| formula | space group | case | experiment | theory | remark | atomic volume [A^3/atom] |
|---|---|---|---|---|---|---|
| LaCoInGaBi | Pmmm, #47 | superlattice with 1/1 periodicity | - | GGA-PBEsol | - | 23.3 |
| SrCaNb2O6 | P4/mmm, #123 | superlattice with 1/1 periodicity | - | r²SCAN | - | 13.0 |
| RbKCdO2 | I4mm, #107 | - | - | GGA-PBEsol | - | 22.6 |
| Ca2Rh2SiGeN2 | P21/m | 2 + 2 superlattice | - | r²SCAN | - | 16.1 |
| TiVN2 | R-3m, #166 | superlattice with 2/2 periodicity | - | GGA-PBEsol | - | 8.9 |
| ZrSnGe2O8 | Cmmm | 2 + 2 superlattice | - | rigid-ion Morse (force field) | - | 10.9 |
| MgMnSe2 | P4/mmm, #123 | superlattice with 1/1 periodicity | - | WC | not the ground state | 19.5 |
| ZrTiGaC | Pm, #6 | superlattice with 1/1 periodicity | - | SevenNet-0 (machine-learned potential) | - | 15.5 |
| NiPtO4 | P-3m1 | 2 + 2 superlattice | - | rVV10 | - | 11.1 |
| ZrVTe4 | P-3m1, #164 | superlattice with 2/2 periodicity | - | rev-vdW-DF2 | - | 27.2 |
| α2-trititanium aluminide | - | - | volume = 16.72 Å³/atom (300 K, diffraction) | r²SCAN | - | 16.6 |
| HfZrCS | P-6m2, #187 | - | - | PET-OMAD-S (machine-learned potential) | - | 14.8 |
| IrPtCu | C2/m, #12 | - | - | GGA-PBEsol | - | 13.7 |
| 3R-niobium disulfide | - | - | - | r2SCAN+D3(BJ) | - | 19.4 |
| TaWAs2 | Pmc2_1, #26 | superlattice with 1/1 periodicity | - | MS-PBEl | - | 16.8 |
| V3Al | Pm-3n | - | - | GGA-PBEsol | - | 13.5 |